Simulation summary

Experimentally, FeGa3 (P42/mnm) has a volume of 16.12 Å³/atom (diffraction). DFT-PBEsol gives iron trigallide [P42/mnm, #136] a volume of 15.6 Å³ per atom. When Ge (Fd-3m) is measured, the volume is 22.63 Å³/atom (298 K, diffraction). RPBE+SOC gives germanium [I4/mmm, #139] a volume of 26.3 Å³ per atom. rev-vdW-DF2 gives α-GeSe [Pnma] an energy relative to the rocksalt structure of 0.13 meV/atom. DFT-PBE gives Pb2TlNbO6 [Amm2] (remark: doubtful: it includes the strain energy of another functional's geometry) an energy of formation of -1.49 eV per atom. DFT-PBEsol predicts that ZrTaCu2 [P4mm, #99] (+1% biaxial strain in the (001) plane) has a lattice constant a of 4.498 Å, a lattice constant c of 9.329 Å, a density of 10.54 g/cm³, a mean distance to the nearest neighbour of 2.694 Å, a shortest distance from Cu to its first shell of neighbours of 2.640 Å and a longest distance from Cu to its first shell of neighbours of 3.394 Å. GFN1-xTB (tight binding) predicts that Ge9C [Imm2] has a density of states within about 0.2 eV of the Fermi level of 0.049 states/eV per atom. DFT-PBEsol gives potarite (PdHg) [P4/mmm, #123] a density of states within about 0.2 eV of the Fermi level of 0.266 states/eV per atom, a mean Fermi velocity of 10.06 10⁵ m/s, a shear modulus (Hill average) of 38.00 GPa, a Young's modulus (Hill average) of 104.9 GPa, an elastic constant C11 of 188.6 GPa and an elastic constant C12 of 113.3 GPa. As measured, unstrained ZnSc2Se4 (Fd-3m) has a band gap of 1.33 eV (powder, band-to-band photoluminescence peak). DFT (LDA) gives ZnSc2Se4 [I-42m, #121] (on the lattice of ZnIn2Se4) a calculated band gap of 1.94 eV. DFT-HSE06 gives scandium tantalate [P2/c, #13] (on the lattice of DyTaO4) a calculated smallest direct gap of 5.283 eV. DFT-PBE predicts that In2AlP2Sb [I-4m2, #119] (+1.5% biaxial strain in the (001) plane) has a strain normal to the (001) plane of -1.642 %. DFT-PBE predicts that HfTa2C3 [P-3m1, #164] (-3.6% biaxial strain in the (0001) plane, other dimensions held) has a mean distance to the nearest neighbour of 2.201 Å, a shortest distance from Hf to its first shell of neighbours of 2.250 Å and a longest distance from Hf to its first shell of neighbours of 2.250 Å. DFT-PBE gives Mn3CoNi4 [Cmmm] (+0.8% biaxial strain in the (001) plane) a volume of 12.1 Å³ per atom. As measured, unstrained SiO2 (C2221) has a volume of 15.08 Å³/atom (diffraction). DFT-PBEsol predicts that orthorhombic tridymite (SiO2) [C2221] (+2% biaxial strain in the (001) plane) has a volume of 16.0 Å³ per atom. DFT-HSE06 gives RbAgO [P4/nmm, #129] (on the lattice of RbKO) a calculated band gap of 1.52 eV. SevenNet-0 (machine-learned potential) gives Ba2TiPbO6 [Amm2, #38] a shear modulus (Hill average) of 56.06 GPa, a Young's modulus (Hill average) of 138.4 GPa, a Poisson's ratio (Hill average) of 0.234, a longitudinal speed of sound in a polycrystal of 4.877 km/s, a transverse speed of sound in a polycrystal of 2.873 km/s and an elastic Debye temperature of 381.8 K. DFT-PBE gives AlWMo [Imm2, #44] (at 16 GPa) a lattice constant a of 2.646 Å, a lattice constant b of 4.183 Å, a lattice constant c of 7.993 Å, a density of 11.52 g/cm³, a mean distance to the nearest neighbour of 2.624 Å and a shortest distance from Mo to its first shell of neighbours of 2.614 Å.